Computed values

## TiSe2 (space group P63mc), +1.6% biaxial strain in the (0001) plane
optB88-vdW results
V/N: 23.3 A^3/atom
experiment: unstrained TiSe2 (P-3m1): volume 21.60 Å³/atom (diffraction)

## Ba$_{3}$CaO$_{4}$ (space group Cmmm, #65)
r2SCAN+D3(BJ) results
V/N: 19.2 A^3/atom

## chalcopyrite GaAlAs2 (space group I-42d)
PET-MAD-S 1.6 (machine-learned potential) results
V/N: 22.9 A^3/atom

## Ba2TaO4 (space group I4/mmm), at 4 GPa
r2SCAN results
V/N: 15.5 A^3/atom

## Mg$_{3}$CdS$_{4}$ (space group P$\bar{4}$m2, #115)
r2SCAN results
V/N: 23.3 A^3/atom

## Cd$_{2}$MgZn$_{3}$S$_{2}$Se$_{4}$ (space group P1, #1)
HSE06 results
V/N: 24.4 A^3/atom

## Ti$_{5}$Al$_{2}$ (space group C2/m, #12)
PBEsol results
V/N: 16.1 A^3/atom

## KCdP (space group P6$_{3}$/mmc, #194)
vdW-DF results
V/N: 29.8 A^3/atom

## CsRb2BiF6 (space group R3), -1% biaxial strain in the (0001) plane
PBEsol results
V/N: 23.3 A^3/atom

## Ru$_{2}$CuAl$_{6}$ (space group P$\bar{3}$m1, #164)
rVV10 results
V/N: 17.0 A^3/atom

## In$_{3}$GaAs$_{3}$Sb (space group Pm, #6)
AM05 results
V/N: 28.6 A^3/atom

## In$_{4}$PTe$_{3}$ (space group Pm$\bar{3}$m, #221)
r2SCAN results
V/N: 27.9 A^3/atom